Formula	Symmetry	Case	Theory	Remark	Result	measured
ordered Mg0.25Cd0.5Hg0.25S	Pm	-1.2% axial strain in the [001] direction	DFT-LDA	-	elastic strain energy 0.418 meV/atom; uniaxial stress (+ tensile, − compressive) -0.565 GPa	-
BGePSi	Cc	-	hybrid DFT (HSE06)	-	formation energy from the elements -0.11 eV atom⁻¹	-
AsOYZn	P4/nmm	-	GW (G₀W₀@HSE06)	-	calculated VBM–CBM gap 1.99 eV	band gap = 1.9 eV (optical)
OSc2	P-3m1	-	DFT (r2SCAN)	-	formation energy from the elements -2.11 eV atom⁻¹	-
KCuF2	R-3m	-	mBEEF	-	m_e* 1.15 m0	-
AsAuO4	C2/c	-	DSH+SOC	-	calculated VBM–CBM gap 5.44 eV	-
GaPSZn	R3m	-	DFT (PBEsol)	doubtful	c-axis lattice thermal conductivity at 300 K 36.46 W/(m·K)	-
MgSe2Sn	P6_3mc	-	hybrid DFT (HSE06)	-	calculated VBM–CBM gap 1.47 eV	-
BaLaTi2O6	P4/mmm	-	DFT (PBEsol)	without LO-TO splitting	highest optical phonon frequency at Γ 664 1/cm	-
BeLi2Cl4	I-42m	-	DFT (PBEsol)	without LO-TO splitting	highest optical phonon frequency at Γ 554 1/cm	-
BiLaLi2Te4	P2/m	using the Li2YBiTe4 cell parameters	hybrid DFT (HSE06)	-	calculated VBM–CBM gap 1.69 eV	-
F4Gd3O4Y	Cm	-	SevenNet-0 (machine-learned potential)	-	formation energy from the elements -3.83 eV atom⁻¹	-
CuLiS	F-43m	-	DD-r2SCANH	-	calculated VBM–CBM gap 2.36 eV	CuLiS (phase not stated): optical gap = 2.0 eV (assuming indirect transition, sputtered film, optical transmission and reflection)
CdMg2O3	P-3m1	-	DFT (PBEsol)	-	volume 10.6 Å^3/atom	-
B4HfTa	P6/mmm	-	PET-OMAD-S (machine-learned potential)	-	volume 9.3 Å^3/atom	-
Mg3SSe2	Immm	-	hybrid DFT (HSE06)	-	calculated VBM–CBM gap 2.89 eV	-
ordered In0.2Al0.8P0.6As0.4	Imm2	-	DFT (r2SCAN)	-	lowest optical phonon frequency at Γ (imaginary shown as negative) 70.14 1/cm	-
MoSe4Ta2Te2	P3m1	-2.4% axial strain in the [11-20] direction	hybrid DFT (HSE06)	-	calculated VBM–CBM gap 0.00 eV	-
CaInLi2S4	I-42m	using the CaAg2InS4 cell parameters	DFT (r2SCAN)	-	average nearest-neighbour interatomic distance 2.548 Å; average nearest-neighbor distance at the 4-coordinate Li site 2.534 Å	-
Cd3FeIr2	P4/mmm	using the FeIr2Al3 cell parameters	DFT (PBEsol)	-	lowest optical phonon frequency at Γ (imaginary shown as negative) 121.7 1/cm	-
C2HfNb2Ta	P3m1	using the TiTaNb2C2 cell parameters	r2SCAN+rVV10	-	density of electronic states g(E) within roughly 0.2 eV on either side of the Fermi level 0.549 states/eV per atom	-
Cs3Rb3Cl2Br4	C2	-	MACE-MPA-0 (machine-learned potential)	-	bulk modulus 12 GPa	-
ordered CoNiGe0.5Si0.5	P4mm	-	PBEsol+SOC	-	density of electronic states g(E) within roughly 0.2 eV on either side of the Fermi level 1.213 states/eV per atom; maximum atom-resolved spin moment 0.478 Bohr magnetons; highest atom-resolved orbital moment m_L in absolute value 0.058 Bohr magnetons	-
MgSiZn	F-43m	-	DFT (PBEsol)	without LO-TO splitting	highest optical phonon frequency at Γ 252 1/cm	-